When Zn substituting for Mn in MgMn (Pm-3m) (1 in 16) is calculated with DFT-PBEsol, the substitution energy E_sub is -0.70 eV.
When Sn2ZrHfPb4O12 (Amm2) is calculated with MACE-MPA-0+D3(BJ) (machine-learned potential), the mean atomic volume is 14.3 A^3/atom.
When the (010) surface of FeCo2Pt3 (C2/m) (7.6 Å film) is calculated with DFT-PBE, the work function is 4.97 eV.
We ran DFT-PBE on ordered Sc0.5Al0.5N(1 0 0) (C2/m) (film thickness 13.1 Å) and found that its electron affinity (EA) is 2.97 eV.
We ran DFT-PBE on a neutral N-site vacancy (V(N)) (site 6 of 6) in InAlGa2Y2N6 (P1) (36-atom supercell) and found that its calculated width of the largest electronic gap close to EF is 1.324 eV and its calculated HOMO-LUMO energy gap ΔEHL is 0.085 eV.
When a neutral Pt-site vacancy (V(Pt)) (next to 6 Te) in PtSTe (P-3m1) (24-atom supercell) is calculated with PBE+D3(BJ), the electronic density of states near the Fermi level (within about 0.4 eV) is 0.322 states/eV per atom.
We ran DFT-PBE on ordered Hf0.5Ti0.5O2(0 1 0) (P2_12_12) (film thickness 5.1 Å) (remark: doubtful: it includes the strain energy of another functional's geometry) and found that its surface energy per unit area is 1.02 J m⁻².
When Se-site As (As(Se)) in hexagonal iron selenide (P6_3/mmc) (As doping level: 25%) is calculated with DFT (LDA), the electronic density of states near the Fermi level (within about 0.4 eV) is 1.200 states/eV per atom, the spin polarisation near the Fermi level is -36.73 %, the total spin magnetic moment of the cell is 7.266 Bohr magnetons and the largest single-site spin moment (m_max) is 2.060 Bohr magnetons.
We ran WC on lanthanum niobate(0 0 1) (I4_1/a) (film thickness 5.7 Å) and found that its surface energy per unit area is 0.74 J m⁻².
When HgMgSeTe(11-20) (R3m) (film thickness 4.4 Å) is calculated with DFT-PBE (remark: doubtful: it includes the strain energy of another functional's geometry), the surface energy per unit area is 0.23 J m⁻².
When ordered Sc0.5In0.5N(11-20) (R-3m) (film thickness 6.5 Å) is calculated with DFT-r2SCAN, the electron affinity (EA) is 4.04 eV.
When ordered AlP0.75As0.25 (R3m) is calculated with PBE+D3, the calculated minimum direct band gap is 2.251 eV.
When PtPd3As8 (R-3) is calculated with DFT-HSE06, the calculated energy gap is 0.00 eV.
We ran DFT (LDA) on lonsdaleite-type tin and found that its electronic density of states near the Fermi level (within about 0.4 eV) is 0.086 states/eV per atom.
When a sheet of ordered GeS0.5Se0.5 (Pmc2_1) (1L) is calculated with DFT (LDA) (remark: doubtful: it includes the strain energy of another functional's geometry), the enthalpy of formation is -0.16 eV per atom.
When a neutral In self-interstitial (In(i)) in alpha-copper indium diselenide (32-atom supercell, elemental reference states) is calculated with DFT-r2SCAN (remark: doubtful: it includes the strain energy of another functional's geometry), the energy of formation is 2.91 eV.
We ran MACE-MPA-0 (machine-learned potential) on TlMo3Se3 (P6_3/m) and found that its mean atomic volume is 24.1 A^3/atom.
When ordered Mg0.75Zn0.25O(1 1 0) (P4/mmm) (film thickness 6.4 Å) is calculated with PBE+D3(BJ), the electron affinity (EA) is 2.30 eV.
We ran DFT-r2SCAN on Ge5SiN8 (F-43m) and found that its calculated width of the largest electronic gap close to EF is 2.334 eV and its calculated HOMO-LUMO energy gap ΔEHL is 2.334 eV.
We ran DFT-PBE on Nb2TaC3(0 0 1) (Immm) (film thickness 14.3 Å) and found that its average nearest-neighbor distance is 2.187 Å, its distance between the top and bottom atomic planes of the slab is 12.65 Å and its smallest interatomic separation is 2.091 Å.
When AlIn2PSb2(0 1 0) (Cm) (film thickness 6.6 Å) is calculated with DFT-HSE06, the ionization energy is 5.37 eV.
We ran vdW-DF2 on NbTaTi2Si8 (Cm) and found that its electronic density of states near the Fermi level (within about 0.4 eV) is 0.390 states/eV per atom.
When a sheet of SnSSe (C2/m) (2 layers) is calculated with rev-vdW-DF2, the calculated minimum direct band gap is 0.985 eV.
When ZrHf4C4N (Imm2) is calculated with PET-MAD-S 1.6 (machine-learned potential), the bulk modulus K is 220 GPa.
When a neutral H-site vacancy (V(H)) (site 3 of 3) in LiCH3S3 (Pna2_1) (64-atom supercell, elemental reference states) is calculated with PBE+D3 (remark: doubtful: it includes the strain energy of another functional's geometry), the energy of formation is 1.71 eV.
We ran DFT-PBEsol on B substituting for Ge (next to 4 Ge) in SnGe2 (P-3m1) (1 in 16) and found that its electronic density of states near the Fermi level (within about 0.4 eV) is 0.142 states/eV per atom.
When GeSi2(1 0 0) (I-4m2) (film thickness: 7.9 Å, termination: H) is calculated with DFT-HSE06, the calculated minimum direct band gap is 1.933 eV.
When AlGa2In2As5(11-20) (R3m) (film thickness 6.3 Å) is calculated with HSEsol, the calculated minimum direct band gap is 1.194 eV.
We ran TPSS on MoCoB (P-62m) and found that its electronic density of states near the Fermi level (within about 0.4 eV) is 0.766 states/eV per atom, its spin polarisation near the Fermi level is -9.65 % and its largest single-site spin moment (m_max) is 0.260 Bohr magnetons.
We ran PBE+D3(BJ) on a neutral Te-site vacancy (V(Te)) (site 6 of 6) in BiSb3Te6 (Cm) (30-atom supercell) and found that its average nearest-neighbor outward relaxation at the defect site is -0.167 Å and its largest displacement of a host atom is 0.403 Å.
When SnPbI4 (P2/m) is calculated with PBE+D3(BJ), the average spacing between adjacent layers is 6.964 Å.
We ran DFT-PBEsol on tantalum pentoxide(0 1 0) (Cmmm) (film thickness 19.5 Å) and found that its calculated minimum direct band gap is 1.969 eV. In experiments on bulk Ta2O5 (Amm2), the band gap is 4.0 eV (powder, diffuse reflectance).